Calculated properties

Task: estimate the DD-RSH-CAM with spin-orbit coupling result for orthorhombic GaSI [Pca2$_1$, no. 29].
Answer: calculated band gap E$_g$ 3.75 eV

Q: What does DD-RSH-CAM with spin-orbit coupling give for monoclinic ZrSnO$_4$ [P2/c, no. 13]?
A: The calculated band gap E$_g$ is 6.50 eV.

Q: What does r2SCAN give for Ca3Cu2O5 [Immm]?
A: The calculated band gap E$_g$ is 0.95 eV.

Q: What does PBEsol give for V3Sn [Cmcm]?
A: The calculated band gap E$_g$ is 0.00 eV.
As measured, V3Sn (Pm-3n) has a band gap of 0 eV (a metal, no gap).

Task: estimate the DD-r2SCANH with spin-orbit coupling result for monoclinic Pb$_2$TeO$_5$ [C2/c, no. 15].
Answer: calculated band gap E$_g$ 3.81 eV

Q: What does r2SCAN give for orthorhombic CdInCrS$_4$ [Imma, no. 74]?
A: The calculated band gap E$_g$ is 1.63 eV.

Q: What does HSE06 give for SrLaMgTaO6 [Pc]?
A: The calculated band gap E$_g$ is 5.83 eV.

Task: estimate the HSE06 result for monoclinic Nd$_4$Al$_2$O$_9$ [P2$_1$/c, no. 14] (remark: 4f levels left out).
Answer: calculated band gap E$_g$ 5.60 eV

Q: What does r2SCAN give for trigonal MnTi$_2$S$_6$ [P$\bar{3}$m1, no. 164]?
A: The calculated band gap E$_g$ is 0.23 eV.

Task: estimate the B3LYP result for tetragonal MgBeSn$_2$P$_4$ [I$\bar{4}$, no. 82].
Answer: calculated band gap E$_g$ 2.14 eV

Q: What does HSE06 give for cubic Ga$_7$AlP$_8$ [F$\bar{4}$3m, no. 216]?
A: The calculated band gap E$_g$ is 2.27 eV.

Task: estimate the HSE06 result for Mg3NiO4 [R-3m].
Answer: calculated band gap E$_g$ 5.16 eV

Q: What does r2SCAN+U give for MgMnSiO4 [Pnma]?
A: The calculated band gap E$_g$ is 3.59 eV.

Q: What does HSE06 give for TiFeCoAl [F-43m]?
A: The calculated band gap E$_g$ is 1.45 eV.

Task: estimate the HSE06 result for orthorhombic K$_2$PdAs$_2$ [Cmcm, no. 63].
Answer: calculated band gap E$_g$ 1.56 eV

Task: estimate the r2SCAN+U+rVV10 result for rhombohedral ZrGeO$_3$ [R$\bar{3}$, no. 148].
Answer: calculated band gap E$_g$ 2.22 eV

Task: estimate the HSE06 result for Gd3ScO6 [Cmc21].
Answer: calculated band gap E$_g$ 5.23 eV

Q: What does HSE06 give for Ca2LaGeN [P4/mmm]?
A: The calculated band gap E$_g$ is 0.00 eV.

Task: estimate the HSE06 result for SrTa4O11 [P6322].
Answer: calculated band gap E$_g$ 5.12 eV

Q: What does HSE06 give for orthorhombic lanthanum indium oxide?
A: The calculated band gap E$_g$ is 4.34 eV.

Task: estimate the HSE06 result for orthorhombic RbAu$_2$AsS$_4$ [I222, no. 23].
Answer: calculated band gap E$_g$ 1.89 eV

Task: estimate the HSE06 result for trigonal Ba$_4$Nb$_2$O$_9$ [P$\bar{3}$c1, no. 165].
Answer: calculated band gap E$_g$ 4.98 eV

Q: What does HSE06 give for monoclinic Al$_2$Si$_2$O$_7$ [P2$_1$/c, no. 14]?
A: The calculated band gap E$_g$ is 7.08 eV.

Task: estimate the HSE06 result for monoclinic KHgSbS$_3$ [C2/c, no. 15].
Answer: calculated band gap E$_g$ 2.69 eV